crystal, space group, case, theory, remark, result, observed
Ga2Al2N3As, P1, "S substituting for As (next to 1 Al and 3 Ga), 1 in 4", r²SCAN+D3(BJ)-ATM, doubtful: it includes the strain energy of another functional's geometry, substitution energy -1.06 eV, -
intermetallic LaPdRh3Hg, No. 160, -, GGA-PBEsol, -, energy of formation -0.33 eV per atom, -
intermetallic CaMg2Ag4, No. 139, -, r²SCAN+D4, -, density of states within about 0.4 eV of the Fermi level 0.345 states/eV per atom, -
strontium silver copper phosphide (Sr2AgCu3P4), No. 115, -, r²SCAN+SOC, -, density of states within about 0.4 eV of the Fermi level 0.338 states/eV per atom, -
intermetallic Mg2HfIn, No. 123, "Nb dopant on a Hf site, 1 in 8", r²SCAN+SOC, -, density of states within about 0.4 eV of the Fermi level 0.406 states/eV per atom, -
magnesium cadmium tin oxide (MgCd3Sn2O8), No. 6, "neutral Cd antisite on the Mg site, 56-atom cell, from the pure elements", r²SCAN+D3(BJ), -, defect formation energy 3.14 eV, -
CaBiO2Cl, P21/m, "(010) surface, 8.2 Å film", vdW-DF3-opt1, -, ionization potential 6.09 eV, -
Au2C3SeS2, No. 2, -, SOGGA, doubtful: it includes the strain energy of another functional's geometry, energy of mixing from Au2C3S3 and Au2C3Se3 in the P-1 structure 0.796 meV/atom, -
magnesium cadmium telluride (Mg3CdTe4), No. 221, -, GGA-PBEsol, -, reflectance at 589 nm 36.58 %; refractive index at 589 nm 4.027; extinction coefficient at 589 nm 0.357; refractive index at 193 nm 1.212; extinction coefficient at 193 nm 2.583, -
intermetallic V4GaPb, No. 123, -, r²SCAN, -, lattice constant a 3.219 Å; lattice constant c 8.785 Å; density 8.768 g/cm³; mean distance to the nearest neighbour 2.614 Å; mean distance from Pb to its 14 nearest neighbours 2.985 Å, -
ilmenite nickel titanium oxide, No. 148, -, r²SCAN+rVV10, -, net moment 0.40 μB per atom, "saturation moment per atom 0.446 μB (in a saturating field, 1.5 K, pulsed-field magnetisation)"
intermetallic ScZrZn2, No. 123, "neutral Sc vacancy, 32-atom cell", r²SCAN, -, density of states within about 0.4 eV of the Fermi level 0.784 states/eV per atom, -
delafossite YCuO2, R-3m, "Ga substituting for Cu, 1 in 13", DFT-LDA, doubtful: it includes the strain energy of another functional's geometry, substitution energy -0.18 eV, -
nadorite (PbSbO2Cl), -, -, r²SCAN, -, volume 19.0 Å³ per atom, volume 18.69 Å³/atom (diffraction)
hafnium manganese phosphide (HfMn2P2), No. 139, "(100)-oriented surface, 3.8 Å film", r²SCAN, -, mean distance to the nearest neighbour 2.439 Å; distance between the film's outermost nuclei 3.094 Å; shortest distance between two atoms 2.385 Å, -
Sn3Sb2As, No. 139, "neutral Sn antisite on the As site, 30-atom cell, from the pure elements", SevenNet-0 (machine-learned potential), -, defect formation energy 0.17 eV, -
lithium nickel oxide (Li2NiO3), No. 12, "Pt dopant on a Ni site, 1 in 8", GGA-PBEsol, -, calculated widest gap near the Fermi level 0.776 eV; calculated gap between filled and empty levels 0.776 eV, -
intermetallic CaHfCu4Al2, No. 187, "Ti dopant on a Hf site, 1 in 4", HSE, -, density of states within about 0.4 eV of the Fermi level 0.338 states/eV per atom, -
hafnium zirconium oxide (HfZr5O6), No. 189, -, SCAN+rVV10, -, energy of mixing from ZrO and HfO in the P-62m structure -4.927 meV/atom, -
Bi5SbS3Te6, No. 8, "two-dimensional structure, 1 layer", DFT-LDA, -, hole mass (harmonic mean over directions) 0.312 m_e, -
yttrium niobium nitride (YNbN2), No. 194, "vanadium dopant on a Nb site, 1 in 8", PET-OMAD-S (machine-learned potential), -, substitution energy 1.17 eV, -
intermetallic NiAgCu2, No. 160, -, r²SCAN, -, density of states within about 0.2 eV of the Fermi level 0.491 states/eV per atom; mean Fermi velocity 5.924 10⁵ m/s; spin polarisation near the Fermi level -29.80 %, -
hafnium zirconate (HfZrO4), No. 31, -, HSE, -, calculated band gap 4.52 eV, -
intermetallic Fe2Co3Ni4(001) surface, No. 12, 10.5 Å film, r²SCAN, -, net moment 1.58 μB per atom, -
zirconium vanadium sulfide (ZrVS4), No. 7, "(010)-oriented surface, 6.0 Å film", r²SCAN+SOC, -, net moment 0.17 μB per atom, -
potassium palladium hydride (KPdH), No. 63, "(100)-oriented surface, 10.9 Å film", GGA-PBEsol, -, surface energy 0.33 J/m², -
intermetallic CaAuAgIn, No. 216, -, r²SCAN, -, density of states within about 0.2 eV of the Fermi level 0.379 states/eV per atom; mean Fermi velocity 9.138 10⁵ m/s, -
zirconium tantalum molybdenum carbide (Zr2Ta2MoC5), No. 12, "neutral C vacancy (next to 3 Mo and 3 Zr), 30-atom cell, from the pure elements", HSE, doubtful: it includes the strain energy of another functional's geometry, defect formation energy -0.29 eV, -
intermetallic LaPt4CuGa2(11-20) surface, No. 166, 6.4 Å film, BEEF-vdW, -, calculated band gap 0.00 eV, -
intermetallic Ti2Al3(100) surface, No. 139, 5.6 Å film, HSE, -, work function 3.50 eV, -
intermetallic MgLaSn(100) surface, No. 139, 9.1 Å film, HSE, doubtful: it includes the strain energy of another functional's geometry, surface energy 1.09 J/m², -
intermetallic NbPd8(100) surface, No. 139, 16.5 Å film, HSE, -, work function 4.69 eV, -